Calculated properties

Calculations on Mg7ZnS8 (space group Cmmm) with DFT (PBEsol) yield a density of 2.973 g/cm³, a mean distance to the nearest neighbour of 2.562 Å, a lattice constant a of 7.299 Å, a lattice constant b of 10.31 Å, a lattice constant c of 7.301 Å and a mean distance from the S site to its 6 nearest neighbours of 2.580 Å.

Calculations on SiGeO₄ (space group F-43m) with GW (G0W0 from PBE) yield a computed smallest direct gap of 7.846 eV.

With DFT (PBEsol), we obtain for D022 TaAl₃ (at 16 GPa) a resistivity times mean free path, ρλ (along c) of 44.60 10⁻¹⁶ Ω m².

With PBE0@PBE, we obtain for Mg₃Zn₅O₈ (space group Pm) (+0.75% shear strain between [001] and [010]) a computed smallest direct gap of 4.013 eV.

With HSE06@PBE, we obtain for cubic CsSrBr3 (space group Pm-3m) a computed smallest direct gap of 5.611 eV.

With DFT (PBEsol), we obtain for Pd₂TeSe (space group P-6m2) (on the lattice of Cu2TeSe) a density of states within about 0.4 eV of the Fermi level of 0.706 states/eV per atom.

Calculations on TiW₂NbS₈ (space group P3m1) (+1% biaxial strain in the (0001) plane) with GFN1-xTB (tight binding) yield a density of states within about 0.4 eV of the Fermi level of 0.488 states/eV per atom, an energy relative to the unstrained cell of 2.207 meV/atom and a mean in-plane stress, positive in tension of 1.889 GPa.

Calculations on Ti2TaCo3 (space group Cm) (-0.8% uniaxial strain along [001]) with EAM (force field) yield a volume of 14.1 Å³/atom.

With WC, we obtain for CuO (space group P42/mmc) a density of states within about 0.2 eV of the Fermi level of 0.533 states/eV per atom and a mean Fermi velocity of 3.108 10⁵ m/s.

With DFT (PBEsol), we obtain for Mo (space group Im-3m) a lattice constant a of 3.128 Å, a density of 10.41 g/cm³, a mean distance to the nearest neighbour of 2.709 Å, a shortest distance from Mo to its first shell of neighbours of 2.709 Å and a longest distance from Mo to its first shell of neighbours of 2.709 Å. In the lab, it shows a = 3.146 Å (X-ray powder camera) and a density of 10.2 g/cm³ (bcc, 298 K).

Calculations on WMoCo₆ (space group P-6m2) (-0.8% biaxial strain in the (11-20) plane) with DFT (PBE) yield a strain normal to the (11-20) plane of 0.599 %.

Calculations on CoPd2Ni3 (space group Amm2) (-3.6% biaxial strain in the (001) plane, other dimensions held) with EAM (force field) yield an energy relative to the unstrained cell of 38.85 meV/atom and a mean in-plane stress, positive in tension of -15.74 GPa.